a (010)-oriented TiIrSi2 surface in P21/m (4.0 Å thick film) was studied in r2SCAN, where its work function equals 4.92 eV. The neutral point defect Cd_i in Cd4SSeTe2 in R3m (vs. pure elements, 32 atoms/cell) was studied in PBEsol, where its formation energy equals 1.68 eV. LaCeB4C4 in P4/m was studied in SevenNet-0 (machine-learned potential), where its shear modulus (Hill average) equals 73.23 GPa, its Young's modulus (Hill average) equals 188.1 GPa, its highest zone-centre vibration of the computed cell equals 1291 cm⁻¹, its energy of mixing from CeB2C2 and LaB2C2 in the P4/mbm structure equals 4.028 meV/atom, its Poisson's ratio (Hill average) equals 0.284 and its longitudinal speed of sound in a polycrystal equals 6.662 km/s. Within PBEsol, the neutral point defect Fe_Si in FeCo2Si in Fm-3m (32-atom supercell) (remark: doubtful) is found to have a net spin moment of the cell of 43.56 μB. SrSi in Cmcm was studied in rev-vdW-DF2, where its density of states within about 0.2 eV of the Fermi level equals 0.349 states/eV per atom. The (10-10) surface of Ti2VCN2 in P-3m1 (5.2 Å film) was studied in PBE (remark: doubtful), where its density of states within about 0.2 eV of the Fermi level equals 0.731 states/eV per atom. The point defect S_Cl in a sheet of V2Cl3Br3 (x_S = 16.7%) was studied in r2SCAN (remark: doubtful: the cells may differ in a second way, such as a distortion that only some of them made, so their differences needn't come from the stated change), where its electron affinity equals 6.20 eV. a (010)-oriented BiVN2F2 surface in Cmmm (3.8 Å thick film) was studied in LDA, where its magnetic moment equals 0.14 μB/atom. Co3Al2Fe in P-3m1 was studied in r2SCAN+rVV10 (remark: doubtful: it includes the strain energy of another functional's geometry), where its energy of mixing from CoAl and CoFe in the Pm-3m structure equals 9.660 meV/atom. Within LDA, a freestanding sheet of Ge2TeSe in Pmc21 (4 ML) (remark: doubtful) is found to have an electron affinity of 3.92 eV. A freestanding sheet of YOI (yttrium oxyiodide) in P4/nmm (3 ML) was studied in HSE06@PBE, where its calculated band gap equals 4.59 eV. The point defect Al_Ge (site 2 of 2) in Ge3SiO8 in C2 (substitution level 1/6) was studied in PBEsol+D3(BJ) (remark: doubtful: it includes the strain energy of another functional's geometry), where its substitution energy equals -0.65 eV. The (100) surface of GaAl2NP2 in I-4m2 (5.5 Å film) was studied in PBE, where its mean distance to the nearest neighbour equals 2.114 Å, its distance between the film's outermost nuclei equals 4.316 Å and its shortest distance between two atoms equals 1.894 Å. Within PBEsol, Sn5PbCd2Se2Te6 in Fmmm is found to have a volume of 28.9 Å³/atom. In the lab, Al3GaO6 (alloy, R-3c) shows a band gap of 7.88 eV (film, XPS energy-loss onset). Within r2SCAN0, Al3GaO6 in R3 is found to have a calculated widest gap near the Fermi level of 8.033 eV and a calculated gap between filled and empty levels of 8.033 eV. RbO3Br in R3m was studied in r2SCAN, where its static dielectric constant equals 5.9. Within PBE, the neutral point defect Vac_Cu in CoCu2Al3 in P4/mmm (24-atom supercell) is found to have a density of states within about 0.4 eV of the Fermi level of 0.301 states/eV per atom, a spin polarisation near the Fermi level of 1.07 %, a net spin moment of the cell of 2.335 μB and a largest spin moment on one atom of 0.637 μB. Experiment gives ZnTe (F-43m) an electronic permittivity of 7.28. ZnTe (zinc telluride) in F-43m was studied in PBEsol (remark: doubtful), where its mean electronic relative permittivity equals 9.135. In experiments on Hf2SSe3 (alloy, P-3m1), the band gap is 1.35 eV (300 K, optical absorption edge). Within PBEsol, Hf2SSe3 in P3m1 is found to have a calculated widest gap near the Fermi level of 0.248 eV and a calculated gap between filled and empty levels of 0.248 eV. Within LDA, Sn3PbSe2S2 in P4/mmm is found to have a volume of 24.7 Å³/atom. In experiments on In (tetragonal, In type, I4/mmm), the work function is 4.08 eV. Within optB88-vdW, the (110) surface of In in Im-3m (5.4 Å film) is found to have a work function of 4.20 eV. Within PBE0, Hf2ZrSe6 in P-3m1 is found to have a calculated widest gap near the Fermi level of 1.440 eV and a calculated gap between filled and empty levels of 1.440 eV. Within LDA, a (010) film of Ti2GaSi (about 10 Å thick (on the ordered crystal's own axes), with Al for the outermost Ga) (remark: doubtful) is found to have a work function of 4.29 eV. The (10-10) surface of CoNi2Si6 in P-3m1 (13.0 Å film) was studied in LDA, where its calculated band gap equals 0.00 eV.